[r2SCAN meta-GGA] Ba2O5I (space group C2, monoclinic) (remark: doubtful: two programs disagree under PBEsol): nearest-neighbor distance averaged over all atoms = 2.085 Å, cell parameter a = 11.16 Å, unit-cell edge length c = 6.996 Å
[r2SCAN+D3(BJ)] HfZrTiSe6 (space group Cm, monoclinic): ρ = 6.016 g/cc, nearest-neighbor distance averaged over all atoms = 2.611 Å, cell parameter a = 13.86 Å, length of lattice vector b = 3.700 Å, unit-cell edge length c = 8.876 Å, conventional unit-cell parameter β = 106.3 °
[HSE06 hybrid DFT] Nb2Co (space group I4/mmm, tetragonal): V/N = 16.0 Å^3/atom
[DFT (PBEsol)] NaBa4CuC2O10 (space group I-42m, tetragonal): low-frequency dielectric constant = 14.4
[N12] CaIr2SiPb (space group I4mm, tetragonal): V/N = 19.4 Å^3/atom
[HSE06 hybrid DFT] BaMgPd2Ag2 (space group P-3m1, trigonal): ΔHf = -0.39 eV/atom
[DFT-LDA] Zr2Ta2SiGe (space group Cmcm) (remark: doubtful: it includes the strain energy of another functional's geometry): ΔHf = -0.72 eV/atom
[Tersoff (force field)] GeSi7 (space group P-4m2, tetragonal), -1.5% [001] uniaxial strain: V/N = 20.2 Å^3/atom
[DFT (PBEsol)] LuAlO3 (space group P21/m): compression modulus = 150 GPa
[r2SCAN meta-GGA] Ba2Zn2AsSbF2 (space group P4mm, tetragonal), -1.5% [100] uniaxial strain (remark: doubtful: the k-mesh, or the interpolation on it, may be too coarse): lowest zone-center optical phonon frequency (negative if imaginary) = -53.94 cm⁻¹
[r2SCAN meta-GGA] HgAl4Sb4S (space group R3m, rhombohedral): V/N = 28.8 Å^3/atom
[r2SCAN+D3(BJ)] tantalum diselenide (space group R-3m, rhombohedral): V/N = 22.4 Å^3/atom; vs lab value: TaSe2 (P63/mmc): volume = 21.67 Å³/atom (diffraction)
[r2SCAN+rVV10] Fe3Mo3Ge2 (space group R32) (remark: doubtful: it includes the strain energy of another functional's geometry): ΔE_mix vs. Pm-3n Fe3Ge and Pm-3n Mo3Ge = 244.9 meV per atom
[r2SCAN+D3(BJ)] Ag2HfI6 (space group R-3, rhombohedral) (remark: doubtful): conduction-band effective mass = 0.94 m0
[r2SCAN meta-GGA] Cs2TeCl4I2 (space group I4/mmm, tetragonal), P = 4.5 GPa: cell parameter a = 7.550 Å, unit-cell edge length c = 9.770 Å, ρ = 4.706 g/cc, nearest-neighbor distance averaged over all atoms = 2.846 Å
[rVV10] TiZrS3Se (space group Cm): ΔHf = -1.47 eV/atom
[r2SCAN meta-GGA] LN-type zinc metatitanate, (0001) plane strained biaxially by +3% (remark: without LO-TO splitting): highest phonon wavenumber at q = 0 (without LO–TO splitting) = 749 cm⁻¹
[HSE06 hybrid DFT] Eu4PtPd (space group C2/m, monoclinic): magnetization M = 4.73 μ_B/atom
[optB88-vdW] Sn2AsPS6 (space group R3, rhombohedral): V/N = 25.6 Å^3/atom
[HISS] IrGe (space group P213, cubic): V/N = 14.1 Å^3/atom; vs lab value: IrGe (Pnma): volume = 15.37 Å³/atom (diffraction)
[PET-MAD-S 1.6 (machine-learned potential)] Zr2VC3 (space group Immm, orthorhombic) (remark: without LO-TO splitting): highest phonon wavenumber at q = 0 (without LO–TO splitting) = 654 cm⁻¹
[DFT (PBEsol)] SnSi3Ge4 (space group P3m1), at 1 GPa: DOS near EF (about ±0.2 eV) = 0.115 states/eV per atom
[PET-OMAD-S (machine-learned potential)] LaPt3Ga4 (space group P4/mmm, tetragonal): elastic stiffness c44 = 21.41 GPa, ν (Hill average) = 0.446, longitudinal wave speed cL in a polycrystal = 3.475 km s⁻¹, transverse elastic wave velocity in the polycrystal = 1.087 km s⁻¹, elastic Debye temperature θD = 138.9 K
[HSE06 hybrid DFT] ZnGa2STe2Se (space group P1, triclinic), under biaxial strain of +1.6% in the (100) plane, other dimensions fixed: calculated smallest valence-to-conduction band gap at the same k-point = 1.794 eV
[BEEF-vdW] ScPdIn5 (space group P4/mmm, tetragonal): calculated bandgap = 0.00 eV
[DFT (PBEsol)] Hf3TiC4 (space group Pmmm): DOS near EF (about ±0.2 eV) = 0.147 states/eV per atom, GH = 185.3 GPa, VRH-averaged elastic modulus E = 445.6 GPa, ν (Hill average) = 0.203, longitudinal wave speed cL in a polycrystal = 6.656 km s⁻¹, transverse elastic wave velocity in the polycrystal = 4.065 km s⁻¹
[GFN1-xTB (tight binding)] SnSi5 (space group Imm2, orthorhombic) (remark: without LO-TO splitting): highest phonon wavenumber at q = 0 (without LO–TO splitting) = 478 cm⁻¹
[DFT (PBEsol)] SrCaAuSb (space group F-43m, cubic): V/N = 27.3 Å^3/atom
[HSE06 hybrid DFT] Cs2PbSb2 (space group Ibam): highest Γ-point phonon frequency of the simulation cell = 151.3 cm⁻¹
[DFT (PBEsol)] AgCuGa2S2Te2 (space group C2, monoclinic): transverse elastic wave velocity in the polycrystal = 2.041 km s⁻¹, elastic Debye temperature θD = 237.7 K
[AM05] Pb3Zr2SnO9 (space group P3m1, trigonal) (remark: doubtful: it includes the strain energy of another functional's geometry): ΔHf = -2.12 eV/atom
[DFT (PBEsol)] CsRbCaBr4 (space group I4mm, tetragonal): ΔHf = -2.04 eV/atom